{"compound": "orthorhombic PdSn", "experimental value": "volume 18.74 Å³/atom (diffraction)", "method": "GGA-PBEsol", "volume [Å³/atom]": 19.0}
{"compound": "orthorhombic Ag2HgGeSe4", "space_group": "Pmn2_1", "method": "mBJ", "median energy of the optical transitions [eV]": 4.547}
{"compound": "monoclinic Cd3Zn2Te4Se", "space_group": "Cm", "system": "1.5 GPa", "method": "GGA-PBEsol", "hole mass (harmonic mean over directions) [m_e]": 0.159}
{"compound": "TiW5Ge2", "space_group": "P-4m2", "system": "at 12 GPa", "method": "LAK", "density of states within about 0.2 eV of the Fermi level [states/eV per atom]": 0.368}
{"compound": "monoclinic AgBi3O6", "space_group": "P2/m", "method": "B3LYP", "calculated smallest direct gap [eV]": 2.011}
{"compound": "monoclinic Cu2WSe5", "space_group": "C2/m", "method": "GGA-PBEsol", "formation energy [eV/atom]": 0.00}
{"compound": "trigonal Al4NPAs2", "space_group": "P3m1", "system": "2 GPa", "method": "GFN1-xTB (tight binding)", "volume [Å³/atom]": 18.7}
{"compound": "gamma-nitrogen", "experimental value": "N2 (Pa-3): optical gap 8.5 eV (film, 6 K, VUV absorption)", "method": "r2SCAN+D3(BJ)", "calculated band gap [eV]": 7.14}
{"compound": "orthorhombic Mn2FePb3", "space_group": "Cmmm", "method": "r²SCAN", "magnetic moment [μB/atom]": 1.67}
{"compound": "α-SnSe", "space_group": "Pnma", "system": "+2.4% shear strain between [100] and [010]", "experimental value": "unstrained SnSe (Pnma): band gap 0.9 eV (indirect)", "method": "DD-RSH-CAM", "calculated band gap [eV]": 0.96}
{"compound": "tetragonal Hf2RuPdAs2", "space_group": "I-42d", "method": "GGA-PBEsol", "remark": "doubtful: the gap is so narrow that the bands may be inverted", "hole mass (harmonic mean over directions) [m_e]": 0.281}
{"compound": "orthorhombic DyRu2BP", "space_group": "Cmcm", "system": "-1.5% equibiaxial strain in (001)", "method": "PBEsol+DMFT", "largest lasting moment of a d shell in the paramagnet [μB]": 0.043, "largest instantaneous moment of a d shell [μB]": 1.482, "mass enhancement of the quasiparticles": 1.103}
{"compound": "rhombohedral B2AsBi", "space_group": "R3m", "system": "-1% [11-20] uniaxial strain", "method": "PET-MAD-S 1.6+D3(BJ) (machine-learned potential)", "energy relative to the unstrained cell [meV/atom]": 1.125, "uniaxial stress, positive in tension [GPa]": -2.134}
{"compound": "rhombohedral zinc metasilicate", "space_group": "R32", "system": "-1.5% equibiaxial strain in (0001)", "method": "GGA-PBEsol", "energy relative to the unstrained cell [meV/atom]": 7.007, "mean in-plane stress, positive in tension [GPa]": -8.143}
{"compound": "tetragonal Rb3NbO4", "space_group": "I-42m", "method": "SCAN", "hole mass (harmonic mean over directions) [m_e]": 4.030}
{"compound": "rhombohedral arsenic", "system": "+1.5% [11-20] uniaxial strain", "method": "r2SCAN+rVV10", "remark": "doubtful: the k-mesh, or the interpolation on it, may be too coarse", "density of states within about 0.2 eV of the Fermi level [states/eV per atom]": 0.073}
{"compound": "orthorhombic RuCo2IrRh2Al6", "space_group": "Pmm2", "method": "PET-OMat-S (machine-learned potential)", "remark": "without LO-TO splitting", "highest zone-center phonon [cm-1]": 410}
{"compound": "hexagonal Ti6PdSe2", "space_group": "P-62m", "method": "GGA-PBEsol", "formation energy [eV/atom]": -0.70}
{"compound": "Lu3O", "space_group": "P63/mcm", "system": "+1.6% biaxial strain in the (10-10) plane", "method": "GGA-PBEsol", "density of states within about 0.2 eV of the Fermi level [states/eV per atom]": 0.915, "energy relative to the unstrained cell [meV/atom]": 4.718, "mean in-plane stress, positive in tension [GPa]": 2.282}
{"compound": "monoclinic LuHOSe", "space_group": "P2_1/m", "method": "HSE", "remark": "doubtful: it includes the strain energy of another functional's geometry", "formation energy [eV/atom]": -2.09}
{"compound": "rhombohedral Cs2K2HgSb2", "space_group": "R-3m", "method": "PET-MAD-S 1.6 (machine-learned potential)", "volume [Å³/atom]": 50.5}
{"compound": "monoclinic gold(III) chloride", "space_group": "P2_1/c", "system": "-0.5% equibiaxial strain in (001)", "method": "r2SCAN+D3(BJ)", "remark": "doubtful", "hole mass (harmonic mean over directions) [m_e]": 1.846}
{"compound": "trigonal Cr2TiW2N5", "space_group": "P3m1", "method": "PET-OMat-S (machine-learned potential)", "volume [Å³/atom]": 9.5}
{"compound": "trigonal TlGaSTe", "space_group": "P3m1", "system": "+3% biaxial strain in (0001), no Poisson relaxation", "method": "vdW-DF3-opt1", "calculated band gap [eV]": 0.00}
{"compound": "C4Cl3CoO4Ge", "space_group": "R3", "method": "HSE06+D3", "calculated smallest direct gap [eV]": 4.702}
{"compound": "TaTiPtSe6", "space_group": "Cm", "system": "at 0.5 GPa", "method": "TM", "calculated band gap [eV]": 0.00}
{"compound": "rhombohedral Nb2CoAl3", "space_group": "R-3m", "method": "r²SCAN", "density [g/cm³]": 6.124, "mean distance to the nearest neighbour [Å]": 2.584, "lattice constant a [Å]": 5.107, "lattice constant c [Å]": 11.73, "mean distance from the Co site to its 6 nearest neighbours [Å]": 2.448}
{"compound": "Cu3SbS4", "space_group": "Amm2", "system": "Ima2 order", "experimental value": "Cu3SbS4 (I-42m): formation enthalpy -248 kJ/mol (powder, 298 K, EMF)", "method": "SevenNet-l3i5 (machine-learned potential)", "remark": "doubtful: a label or description may not fit the structure that was computed", "formation energy [eV/atom]": -0.17}
{"compound": "Hf4NbN4", "space_group": "I4/m", "method": "r2SCAN-L", "density of states within about 0.2 eV of the Fermi level [states/eV per atom]": 0.317}
{"compound": "hexagonal TaCr6Ge6", "space_group": "P6/mmm", "method": "GGA-PBEsol", "volume [Å³/atom]": 13.3}
{"compound": "tetragonal Sr2CaPBi", "space_group": "P4/mmm", "method": "HSE", "formation energy [eV/atom]": -1.04}
{"compound": "Tl2CdGeS4", "space_group": "I-42m", "method": "HSE", "calculated band gap [eV]": 1.59}